## PbSe2 (I4/mcm)
hybrid DFT (HSE06) results
remark: without spin-orbit coupling
calculated band gap E<sub>g</sub>: 0.13 eV

## orthorhombic thallium hafnium titanium oxide Tl<sub>4</sub>HfTiO<sub>6</sub> (Amm2, No. 38)
hybrid DFT (HSE06) results
calculated band gap E<sub>g</sub>: 2.32 eV

## monoclinic intermetallic Sr<sub>3</sub>LaBi<sub>3</sub> (Cc, No. 9)
hybrid DFT (HSE06) results
calculated band gap E<sub>g</sub>: 0.96 eV

## IrFeSb₅Te (C2/m)
hybrid DFT (HSE06) results
calculated band gap E<sub>g</sub>: 0.49 eV

## monoclinic NOB<sub>2</sub>F<sub>7</sub> (P2<sub>1</sub>, No. 4)
r2SCAN+rVV10 results
calculated band gap E<sub>g</sub>: 3.23 eV

## monoclinic strontium molybdenum oxide SrMo<sub>2</sub>O<sub>7</sub> (C2/c, No. 15)
DD-r2SCANH with spin-orbit coupling results
calculated band gap E<sub>g</sub>: 8.58 eV

## orthorhombic copper platinum oxide CuPt<sub>3</sub>O<sub>4</sub> (Pmna, No. 53)
hybrid DFT (HSE06) results
calculated band gap E<sub>g</sub>: 1.64 eV

## monoclinic silver copper scandium selenide AgCu<sub>2</sub>Sc<sub>3</sub>Se<sub>6</sub> (C2/m, No. 12)
hybrid DFT (HSE06) results
calculated band gap E<sub>g</sub>: 1.70 eV

## rhombohedral hafnium oxide Hf<sub>6</sub>O (R-3, No. 148)
DFT (r2SCAN) results
calculated band gap E<sub>g</sub>: 0.00 eV

## Pt7I8Br6 (Pnnm)
DFT (r2SCAN) results
calculated band gap E<sub>g</sub>: 1.21 eV

## AgZnGaS3 (Cm)
TASK results
calculated band gap E<sub>g</sub>: 2.11 eV

## orthorhombic barium indium selenide BaIn<sub>2</sub>Se<sub>4</sub> (Fddd, No. 70)
HSEsol results
calculated band gap E<sub>g</sub>: 2.63 eV
experiment: band gap = 2.62 eV (single crystal, 11 K, optical energy gap)